Compound  Space group  System  Theory  Remark  Result  measured
InN2Sc (010) surface  Cmmm  4.6 Å film  PET-OMAD-S (machine-learned potential)  -  E_surf 1.06 J m-2  -
Hf2O8SiSn  P-1  -  SevenNet-l3i5 (machine-learned potential)  -  transverse sound velocity vt of the polycrystalline aggregate 3.668 km s⁻¹; ΘD (elastic) 541.1 K  -
CSi5  C2/m  -  DFT (PBEsol)  -  atomic volume 16.4 Å³/atom  -
body-centered cubic niobium (111) surface  -  5.7 Å film  optB88-vdW  -  workfunction 3.85 eV  work function = 4.37 eV (single crystal, (111) face, recommended from several methods)
HfSi2N4  Cc  O substituting for N (site 1 of 4), 1 in 16  DFT (PBE)  doubtful  total spin moment per cell 0.165 μ_B; largest single-site spin moment (m_max) 0.019 μ_B  -
CoTe2  P-3m1  sheet, 3 layers  r2SCAN meta-GGA  -  workfunction 5.14 eV  -
W7Mo  P-4m2  -  DFT (PBEsol)  -  atomic volume 15.9 Å³/atom  -
PbO  P4/nmm  sheet, 2 layers  DFT-LDA  -  EA 2.78 eV  -
BeCdSSe (11-20) surface  R3m  5.8 Å film  DFT (PBE)  -  EA 3.70 eV  -
Pt2Ru  Immm  neutral Ru vacancy (V(Ru)), 27-atom cell  MS2  -  DOS near EF (about ±0.4 eV) 1.236 states/eV per atom  -
MoWS6  P4cc  -  r2SCAN+D3(BJ)  doubtful  orientationally averaged effective hole mass (harmonic average) 1.410 m_e  -
Ba2CaS6W  I4/m  -  WC  -  theoretical largest energy gap near the Fermi level 0.249 eV; theoretical gap between the highest occupied and lowest unoccupied levels 0.249 eV  -
Cr2CoAl  F-43m  -  DFT (PBEsol)  doubtful  DOS near EF (about ±0.2 eV) 0.899 states/eV per atom; ⟨vF⟩ 1.605 10⁵ m/s  -
TaB  Fm-3m  (001) surface, 11.5 Å film  DFT (PBE)  -  theoretical band gap 0.00 eV  bulk TaB (Cmcm): band gap = 0 eV (a metal, no gap)
InAlN2  Pmn21  -  DFT-LDA  -  theoretical band gap 1.12 eV  Al0.5In0.5N (alloy, wurtzite, P63mc): optical gap = 2.56 eV (film, sputtered on sapphire, degenerate n-type 10^20-10^21 cm-3, Burstein-Moss shifted)
AsN5P2  Cm  -  DFT (PBEsol)  -  average distance from P to its 4 nearest neighbors 1.692 angstrom; average distance from As to its 4 nearest neighbors 1.849 angstrom  -
bct Sn  I4/mmm  (110) surface, 15.1 Å film  DFT (PBEsol)  -  theoretical band gap 0.00 eV  bulk Sn (Fd-3m): band gap = 0 eV (at an unstated temperature)
S4SnTi  Cm  two-dimensional crystal, 2 layers  PBE+D3(BJ)  doubtful  DOS near EF (about ±0.2 eV) 0.134 states/eV per atom  -
C4Si3Sn  R3m  Bi atom occupying a Sn lattice site (Bi(Sn)), 1 in 4  DFT (PBE)  -  unit cell dimension a 3.228 angstrom; lattice parameter c 32.09 angstrom; average distance from the dopant site to its 4 nearest neighbors 2.210 angstrom; volumetric strain based on volume per atom 1.119 %  -
CdSn5O6  Pm  N substituting for O (site 3 of 6), 8.33% N  PBE+D3(BJ)  -  DOS near EF (about ±0.4 eV) 0.129 states/eV per atom  -
Ga2NP (11-20) surface  P3m1  3.5 Å film  DFT (PBEsol)  -  IP 5.50 eV  -
AsIn3P2  I-4m2  neutral As antisite on the In site (As(In)) (next to 4 P), 30-atom cell, from the pure elements  DFT (PBE)  doubtful  formation energy 1.63 eV  -
PdSi2Ti  P21/m  Sn atom occupying a Si lattice site (Sn(Si)) (9-fold site), 6.25% Sn  DFT (PBE)  -  unit cell dimension a 4.938 angstrom; unit-cell edge length b 3.608 angstrom; lattice parameter c 6.975 angstrom; average distance from the dopant site to its 9 nearest neighbors 2.777 angstrom; volumetric strain based on volume per atom 2.245 %  -
SeSn3Te2  P-3m1  -  DFT (PBE)  -  theoretical band gap 0.00 eV  -
AgLi2P (0001) surface  P63/mmc  15.3 Å film  r2SCAN meta-GGA  -  theoretical band gap 0.00 eV  -
Cu3Sc (100) surface  I4/mmm  7.9 Å film  DFT-LDA  -  workfunction 4.13 eV  -
KTiSe2  R3m  (11-20) surface, 7.5 Å film  DFT (PBE)  -  largest single-site spin moment (m_max) 1.075 μ_B  -
corundum-type gallium oxide (0001) surface  -  4.5 Å film  DFT (PBE)  -  EA 3.92 eV  Ga2O3 (β): electron affinity = 4 eV (bulk)
NaCl-type tin selenide (001) surface  -  12.1 Å film  r2SCAN meta-GGA  -  IP 4.28 eV  SnSe (orthorhombic (GeS-type, Pnma)): ionisation energy = 4.92 eV ((100) face, XPS secondary cut-off)
Se7TeW4  P3m1  Sb atom occupying a Se lattice site (Sb(Se)) (site 7 of 7), 1 in 21  rev-vdW-DF2  -  theoretical largest energy gap near the Fermi level 0.428 eV; theoretical gap between the highest occupied and lowest unoccupied levels 0.000 eV  -
BiGe2SbTe5 (010) surface  Cm  6.1 Å film  DFT (PBEsol)  -  theoretical smallest direct gap 0.661 eV  -
Al3AsGa2P4 (11-20) surface  R3m  3.9 Å film  DFT (PBE)  -  IP 5.76 eV  -